Simulation summary

crystal & space group & case & theory & remark & result & observed \\
\hline
Al$_4$La & #139 & - & HSE06 & - & average DOS within approximately ±0.2 eV of the Fermi level 0.446 states/eV per atom & - \\
BaSn$_3$Pd & #107 & - & PBEsol & - & ab-plane electron-phonon resistivity at 300 K 16.39 μΩ-cm; c-axis resistivity due to electron-phonon scattering at 300 K 26.34 μΩ-cm; electron-phonon coupling constant λ 0.332; electronic mean free path at T = 300 K 10.79 nm & - \\
Na2YBiTe4 & P2/m & +1% biaxial strain in the (100) plane & GW (G0W0 from r2SCAN) & - & computed direct gap E$_g$,dir 2.278 eV & - \\
ordered Sc$_{0.2}$Ga$_{0.4}$Al$_{0.4}$N & #160 & biaxial ε$_∥$ = +0.5%, (0001) plane & r2SCAN & - & lowest ω$_{opt}$(Γ) (< 0 if imaginary) 67.72 cm-1 & - \\
germanium(II) iodide (GeI$_2$) & #166 & - & HSE06 & - & computed band-gap energy 2.6 eV & GeI2 (P-3m1): band gap = 2.59 eV (optical measurement) \\
sodium ozonide (NaO$_3$) & #4 & - & r2SCAN+rVV10 & - & average DOS within approximately ±0.2 eV of the Fermi level 1.108 states/eV per atom & - \\
Al5PAs2Sb2 & Imm2 & - & PBEsol & - & computed band-gap energy 0.9 eV & - \\
Cs3Li2Br5 & Imm2 & - & PBEsol & - & transverse acoustic velocity v$_T$ in polycrystalline form 1.381 km s⁻¹; Debye characteristic temperature from elastic data 143.7 K & - \\
SrAlGaS$_4$ & #23 & - & mBJ & - & CBM effective mass 0.54 m_e & - \\
CaPd$_2$Sn & #166 & - & r2SCAN+rVV10 & - & average DOS within approximately ±0.2 eV of the Fermi level 0.471 states/eV per atom; mean Fermi velocity ⟨v$_F$⟩ 7.350 10⁵ m/s & - \\
Ta$_3$Cr$_2$ & #139 & lattice fixed to that of Ta$_3$Mo$_2$ & HSE06 & - & computed band-gap energy 0.0 eV & - \\
Ti$_2$Ru$_3$IrAl$_2$ & #119 & - & PBEsol & - & average DOS within approximately ±0.2 eV of the Fermi level 0.519 states/eV per atom; VRH shear modulus G 115.7 GPa; Young's modulus (Voigt–Reuss–Hill average) 298.4 GPa; elastic modulus C$_{11}$ 387.7 GPa; elastic modulus C$_{12}$ 163.8 GPa; elastic modulus C$_{13}$ 157.8 GPa & - \\
ScSn$_2$TaO$_6$ & #38 & - & PBEsol & - & hole effective mass (harmonic mean over directions) 0.547 m_e; VRH shear modulus G 43.06 GPa; Young's modulus (Voigt–Reuss–Hill average) 114.6 GPa; Poisson's ratio ν$_H$ in the Hill approximation 0.331; polycrystalline longitudinal sound velocity 5.001 km s⁻¹ & - \\
Mg2CdHg4S7 & R3m & - & PET-OMat-S+D3(BJ) (machine-learned potential) & - & formation energy from the elements -0.6 eV/atom & - \\
Nb3CrC4 & Pm-3m & +1% biaxial strain in the (001) plane & HSE06 & without LO-TO splitting & ω$_{max}$(Γ) 638 cm-1 & - \\
CsNaCd2As2 & P-3m1 & - & PBEsol & - & VRH shear modulus G 16.54 GPa; Young's modulus (Voigt–Reuss–Hill average) 42.16 GPa; elastic modulus C$_{11}$ 70.39 GPa; elastic modulus C$_{12}$ 21.07 GPa; elastic modulus C$_{13}$ 22.37 GPa; elastic modulus C$_{33}$ 30.82 GPa & - \\
Al$_2$NP & #31 & biaxial ε$_∥$ = +2%, (001) plane & PBEsol & - & volume 15 Å³ per atom & - \\
hexagonal MnPtGa & #194 & - & HSE06 & - & formation energy from the elements -0.7 eV/atom & - \\
YCuS$_2$ & #113 & - & PET-OMAD-S (machine-learned potential) & - & bulk modulus K 82 GPa & - \\
ZrCu2Ni2Ga & Imm2 & - & HSE12 & - & computed band-gap energy 0.0 eV & - \\
Mg$_2$Rh$_3$In & #65 & - & HSE06 & - & lowest ω$_{opt}$(Γ) (< 0 if imaginary) 90.74 cm-1 & - \\
BeZnTe$_2$ & #115 & uniaxially strained by +1.5% along [001] & PBEsol & - & computed direct gap E$_g$,dir 1.970 eV & - \\
Ca$_2$PdAu & #225 & biaxial ε$_∥$ = -0.5%, (110) plane & HSE06 & - & average DOS within approximately ±0.2 eV of the Fermi level 0.342 states/eV per atom; mean Fermi velocity ⟨v$_F$⟩ 8.486 10⁵ m/s; strain energy 0.300 meV/atom; average in-plane stress (tensile positive) -0.412 GPa & - \\
CaZn$_3$Te$_4$ & #6 & - & PBEsol & doubtful & hole effective mass (harmonic mean over directions) 0.308 m_e & - \\